Ti4CO2N (R-3m); r2SCAN meta-GGA; V/N: 9.8 Å3/atom
samarium vanadate (Ia-3d, No. 230); r2SCAN meta-GGA; V/N: 13.8 Å3/atom [measured: SmVO4 (I41/amd): volume = 13.89 Å³/atom (diffraction)]